Computed values

CoS2 in Pa-3 by r2SCAN+rVV10 => bulk modulus 123 GPa; vs measured: bulk modulus 94 GPa (X-ray diffraction in a diamond anvil cell)
BaEr$_{2}$CuO$_{5}$ in Pnma by HSEsol => volume 12.9 Å³/atom; vs measured: volume 13.40 Å³/atom (diffraction)
trigonal CsTa3O6(SeO3)2 in P-3m1, No. 164 by HSE06+D3 => theoretical least direct gap 4.25 eV
TmPO4 in I41/amd by DFT-PBE (remark: without LO-TO splitting) => highest zone-center phonon frequency 1020 cm-1; vs measured: highest zone-centre phonon 1061 cm⁻¹ (295 K, micro-Raman)
Ho-211 (BaHo$_{2}$CuO$_{5}$) by RPBE (remark: in its own antiferromagnetic order; 4f moments left out) => net magnetic moment 0.00 μB/atom
L12 NbRh$_{3}$ by OFR2 => bulk modulus 279 GPa
FeB-type LaSi by DFT-PBE => lattice constant a 8.466 Å, lattice constant b 4.010 Å, lattice constant c 6.048 Å; vs measured: a = 8.38, b = 3.99, c = 6.02 Å (diffraction, on the paper's own axes)
KCu$_{4}$AsS$_{4}$ in P2$_{1}$ by HSEsol => formation energy -0.51 eV/atom